Computed values

Calculations on trigonal CuHfN₂ (P3m1) with HSE06 yield a calculated band gap of 0.0 eV.
Calculations on beta-zirconium monosilicide with PBEsol yield a calculated band gap of 0.0 eV. As measured, ZrSi (B27, Pnma) has a band gap of 0 eV (metallic, no gap).
With r2SCAN, we obtain for monoclinic Rh₃PtGa₂ (P2/m) (+1% biaxial strain in the (001) plane) a calculated band gap of 0.0 eV.
With LDA, we obtain for monoclinic CaTlSbBr₂Cl₄ (C2) a calculated band gap of 2.8 eV.
Calculations on trigonal Hf₃MoSe₅Te₃ (P3m1) with LDA yield a calculated band gap of 0.0 eV.
Calculations on vacancy-ordered double perovskite Rb2SnCl6 (Fm-3m) (-1% uniaxial strain along [001]) with HSE06 yield a calculated band gap of 3.9 eV. Experiment gives unstrained Rb2SnCl6 (Fm-3m) an optical gap of 4.42 eV (powder, diffuse reflectance).
Calculations on monoclinic SrAg₂GeS₂Se₂ (C2) with r2SCAN yield a calculated band gap of 0.6 eV.
Calculations on hexagonal ZrOsGe (P6̄2m) with HSE06 yield a calculated band gap of 0.0 eV.
Calculations on tetragonal Mg₃BeP₂O (P4/mmm) with TPSS yield a calculated band gap of 0.0 eV.
With HSE06, we obtain for orthorhombic ordered Sc₀.₅Al₀.₅N (Pmc2₁) (-0.75% uniaxial strain along [010]) a calculated band gap of 3.1 eV.
With HSE06, we obtain for tetragonal HfRh₂Cu (P4/mmm) a calculated band gap of 0.0 eV.
Calculations on cubic ScNi₄Zn (F4̄3m) with SCAN yield a calculated band gap of 0.0 eV.
Calculations on NaRhS2 (P-3m1) with HSE06 yield a calculated band gap of 2.1 eV.
With HSE06, we obtain for orthorhombic ordered Mg₀.₅Hg₀.₅S₀.₂₅Se₀.₂₅Te₀.₅ (Cmm2) a calculated band gap of 1.2 eV.
With WC, we obtain for Pb4Bi2O (I4/mmm) (on the lattice of Ca4Bi2O) a calculated band gap of 0.0 eV.
With HSE06, we obtain for rhombohedral ordered Ga₀.₄In₀.₄Al₀.₂N (R3̄m) (on the lattice of Sc2In2AlN5) a calculated band gap of 1.8 eV.
With PBEsol+SOC, we obtain for hexagonal Ti₂Sn (P6₃/mmc) (at 12 GPa) a calculated band gap of 0.0 eV.
With r2SCAN, we obtain for Y2CN2O2 (P-3m1) a calculated band gap of 4.4 eV.
With LDA, we obtain for tetragonal hafnium silicate (I4₁/amd) a calculated band gap of 5.4 eV. As measured, HfSiO4 (amorphous) has a band gap of 6.0 eV.
Calculations on cubic Cu₆MgAl (Fm3̄m) with mBEEF yield a calculated band gap of 0.0 eV.
Calculations on orthorhombic Si₂CN₄ (Aea2) (+2.25% shear strain between [001] and [100]) with QSGW yield a calculated band gap of 7.6 eV.
With DD-PBE0, we obtain for monoclinic RbC₂O₂ (C2/m) a calculated band gap of 6.1 eV.
Calculations on tetragonal Ti₃Mo₂Cu (P4/mmm) with HSE06 yield a calculated band gap of 0.0 eV.
Calculations on CdIn2GeN4 (I-42m) (on the lattice of ZnIn2GeN4) with PBEsol yield a calculated band gap of 0.4 eV.